Calculated properties

With r2SCANh, we obtain for Ag24SbO4(PO4)7 (I23) a V/N of 14 Å³ per atom.
Calculations on BiIrS (P213, cubic) with DFT-r2SCAN yield a V/N of 20 Å³ per atom.
With r2SCAN+rVV10, we obtain for defect chalcopyrite ZnIn2Te4 a V/N of 33 Å³ per atom.
With r2SCAN+rVV10, we obtain for YScS2 (R-3m, rhombohedral) a V/N of 19 Å³ per atom.
Calculations on NdCo9Si4 (I4/mcm, tetragonal) with DFT-r2SCAN yield a V/N of 12 Å³ per atom.
Calculations on MgZr3Pd12 (P4/mmm, tetragonal) with DFT-r2SCAN yield a V/N of 16 Å³ per atom.
With r2SCAN+rVV10, we obtain for Tl2SnTe3 (Pnma, orthorhombic) a V/N of 34 Å³ per atom.
With DFT-HSE06, we obtain for Cd3BeSe4 (I-42m) a V/N of 25 Å³ per atom.
With r2SCAN+rVV10, we obtain for LiCu2 (Fd-3m) a V/N of 13 Å³ per atom.
With DFT-PBEsol, we obtain for α-MoB a V/N of 10 Å³ per atom. As measured, it has a volume of 10.23 Å³/atom (diffraction).
Calculations on cubic CaTa2O6 with DFT-HSE06 yield a V/N of 13 Å³ per atom. Measurements on CaTa2O6 (Pnma) find a volume of 12.41 Å³/atom (diffraction).
With DFT-r2SCAN, we obtain for Ba8Pt5 (R-3m, rhombohedral) a V/N of 41 Å³ per atom.
With DFT-r2SCAN, we obtain for HfTaC2 (I41/amd, tetragonal) a V/N of 12 Å³ per atom.
Calculations on Zr4RuTe4 (I4/m, tetragonal) (no spin) with DFT-r2SCAN yield a V/N of 25 Å³ per atom.
With r2SCANh, we obtain for Zn7BeTi8N16 (P1, triclinic) a V/N of 12 Å³ per atom.
Calculations on Bi15GaO24 (P1) with r2SCANh yield a V/N of 18 Å³ per atom.
With DFT-r2SCAN, we obtain for Nb2Co3Ga (P63/mmc, hexagonal) a V/N of 14 Å³ per atom.
Calculations on Sr3Rh4Sn4 (I-43m) with DFT-r2SCAN yield a V/N of 24 Å³ per atom.
Calculations on Gd2Mo3O12 (C2/c) with r2SCAN+U yield a V/N of 14 Å³ per atom. Experimentally, it has a volume of 13.74 Å³/atom (300 K, diffraction).
With DFT-r2SCAN, we obtain for RbNa2NbO4 (I-42m) a V/N of 17 Å³ per atom.
With DFT-r2SCAN, we obtain for VSi2 (Cmcm, orthorhombic) a V/N of 13 Å³ per atom. Experiment gives VSi2 (P6422) a volume of 12.82 Å³/atom (diffraction).
Calculations on Zn2Sb2O7 (C2/c, monoclinic) with DFT-r2SCAN yield a V/N of 14 Å³ per atom.
Calculations on PbGe2O6 (P-31m, trigonal) with DFT-r2SCAN yield a V/N of 11 Å³ per atom.
With DFT-r2SCAN, we obtain for Sr2Zn2Al (Immm, orthorhombic) a V/N of 26 Å³ per atom.
Calculations on Co2Ge3Se3 (R-3, rhombohedral) with DFT-r2SCAN yield a V/N of 18 Å³ per atom. As measured, Co2Ge3Se3 (R3) has a volume of 17.86 Å³/atom (diffraction).
With DFT-r2SCAN, we obtain for Pr2Mn4Co13 (R3m) (no spin) a V/N of 12 Å³ per atom.
With r2SCAN+rVV10, we obtain for Rb2SiAs2 (Ibam) a V/N of 32 Å³ per atom.
Calculations on Cd2Te3O9 (P21/c, monoclinic) with r2SCAN+rVV10 yield a V/N of 13 Å³ per atom. In the lab, Cd2Te3O9 (P21/c) shows a volume of 13.52 Å³/atom (diffraction).
With HSE06+D3, we obtain for half-Heusler LiBeSb (F-43m) a V/N of 16 Å³ per atom. In experiments on LiBeSb (P63mc), the volume is 16.78 Å³/atom (diffraction).
With r2SCAN+U, we obtain for Sr7PbCu8O16 (I4/mmm, tetragonal) a V/N of 13 Å³ per atom.
With HSE06+D3, we obtain for RbSmGeSe4 (P212121, orthorhombic) a V/N of 28 Å³ per atom. As measured, it has a volume of 29.92 Å³/atom (298 K, diffraction).
With r2SCAN+rVV10, we obtain for CaIrSn (Pnma, orthorhombic) a V/N of 21 Å³ per atom.